First-principles data

r2SCAN-L gives chalcopyrite AlCuSe2 a lattice constant a of 5.612 Å and a cell length c of 11.050 Å. Experiment gives AlCuSe2 (I-42d) a = 5.606, c = 10.9 Å (powder).

BEEF-vdW predicts that Zr5Ge3 (P63/mcm, #193) has a lattice constant a of 8.106 Å and a cell length c of 5.628 Å. Experimentally, it has a = 8.049, c = 5.613 Å (hexagonal Mn5Si3-type, powder, XRD Rietveld refinement).

DFT (r2SCAN) predicts that Cu2ZnGeSe4 (I-4) has a lattice constant a of 5.599 Å and a cell length c of 11.109 Å. In the lab, it shows a = 5.607, c = 11.04 Å (powder XRD).

vdW-DF3-opt2 gives PdH (Fm-3m) an elastic constant C33 of 215 GPa, an elastic constant C44 of 60.1 GPa and an elastic constant C66 of 60.1 GPa.

hybrid DFT (HSE06) gives rock-salt BaSe (Fm-3m) an E_f of -2.3 eV atom⁻¹. In experiments on it, the formation enthalpy is -378.7 kJ/mol (powder, 298.15 K, aqueous solution calorimetry).

DD-r2SCANH with spin-orbit coupling predicts that InHg7S6Cl5 (P-1, #2) (geometry optimized at the r²SCAN+rVV10 level) has a theoretical minimum direct energy gap of 3.05 eV.

PBEsol, at 300 K with vibrations, on the crystal relaxed again in that predicts that Cr2ZnO4 (Fd-3m, #227) has a volume of 10 Å3/atom. As measured, Cr2ZnO4 (Fd-3m) has a volume of 10.32 Å³/atom (298 K, diffraction).

revPBE gives LaB6 (Pm-3m, #221) an elastic constant C33 of 458 GPa, an elastic constant C44 of 85.0 GPa and an elastic constant C66 of 85.0 GPa. As measured, LaB6 (Pm-3m) has a C44 of 84 GPa (single crystal, 200 K, ultrasonic).

DFT-PBEsol gives orthorhombic PdSe2 an E_f of -0.3 eV atom⁻¹.

DFT-PBE gives L12 Rh3Zr a lattice constant a of 3.955 Å. Experimentally, it has a = 3.887 Å (Cu3Au-type, rhodium-rich end of homogeneity range).

B3LYP gives C-type Sc2O3 (remark: of the electrons alone, at long wavelengths) an optical refractive index of 1.99 and a linear birefringence of 0.000. As measured, Sc2O3 (Ia-3) has a refractive index of 1.91.

hybrid DFT (HSE06) predicts that CaCl2-type CaBr2 (Pnnm, #58) has a volume of 34 Å3/atom. As measured, it has a volume of 32.74 Å³/atom (diffraction).

hybrid DFT (HSE06) gives CdSb-type ZnAs an E_f of -0.2 eV atom⁻¹.

RPBE predicts that zinc-blende ZnSe (F-43m, #216) has an isotropic modulus of rigidity of 26.1 GPa, a Young's modulus of a randomly oriented polycrystal of 66.8 GPa, an orientation-averaged Poisson's ratio of 0.278, an elastic constant C11 of 72.7 GPa, an elastic constant C12 of 39.0 GPa and an elastic constant C13 of 39.0 GPa. When ZnSe (F-43m) is measured, the shear modulus is 29.1 GPa, the Young's modulus is 71 GPa (polycrystal), the Poisson's ratio is 0.28 (zinc blende), the C11 is 81 GPa (298 K) and the C12 is 50.2 GPa (cubic, single crystal, 298 K).

SCAN predicts that LaIr3 (R-3m) has a magnetization M of 0.0 μB/atom.

DFT-PBE predicts that orthorhombic SiSe2 (Ibam) has a volume of 37 Å3/atom. Measurements on SiSe2 (Ibam) find a volume of 28.28 Å³/atom (diffraction).